| compound | symmetry | system | method | remark | result | expt. |
|---|---|---|---|---|---|---|
| orthorhombic Fe6Mg2SnPb3 | Imm2 | at 9 GPa | HSE06 hybrid DFT | - | calculated band gap E_g 0.00 eV | - |
| Sr2Mg2ZnHg3Si4 | Cm | - | r2SCAN meta-GGA | - | Debye temperature (elastic) 231.9 K | - |
| tetragonal Ca2FeO3Br | P4/nmm | - | MN15-L | not the ground state | net spin moment 0.71 μB/atom | - |
| Sr4BiSbBr2 | P21/m | - | HSE06 hybrid DFT | - | enthalpy of formation -1.58 eV per atom | - |
| hexagonal ErPt2Zn3 | P6/mmm | - | GGA-PBEsol | - | largest local magnetic moment (spin contribution) 2.461 μB | - |
| orthorhombic FeC4O4 | Ibam | +2% strain along [100], no Poisson relaxation | r2SCAN+rVV10 | - | calculated band gap E_g 2.35 eV | - |
| thiourea (CH4N2S) | Pnma | - | HSE06+D3 | - | mean atomic volume 10.8 Å³/atom | volume = 11.27 Å³/atom (diffraction) |
| tetragonal K2TeAt6 | I4/m | - | GGA-PBEsol | doubtful | hole conductivity effective mass (directional harmonic mean) 0.391 m_0 | - |
| ThCr2Si2-type BaRh2As2 | I4/mmm | - | WC | - | mean atomic volume 21.0 Å³/atom | - |
| double perovskite La2ZnIrO6 | - | at 2.5 GPa | GGA-PBEsol | - | mean atomic volume 12.3 Å³/atom | - |
| monoclinic In6S7 | P21/m | +1.6% uniaxial deformation along [010] | GGA-PBEsol | - | mean atomic volume 22.7 Å³/atom | unstrained In6S7 (P21/m): volume = 22.86 Å³/atom (diffraction) |
| hexagonal NbMnAl | P63/mmc | in the unit cell of NbMnGa | r2SCAN meta-GGA | doubtful | orbital magnetic moment of the most magnetic element 0.023 μB | - |